Ti3ZnAl3Si2 in P-62m
functional: GGA-PBEsol
volume: 15 Å³ per atom

rock-salt ScN
functional: optB88-vdW
volume: 11 Å³ per atom
experiment: volume = 10.94 Å³/atom (diffraction)

BaCaMg in I4mm, +2% biaxial strain in the (110) plane
functional: r²SCAN
volume: 44 Å³ per atom

Ga2CrN3 in C2/m
functional: r²SCAN
volume: 9 Å³ per atom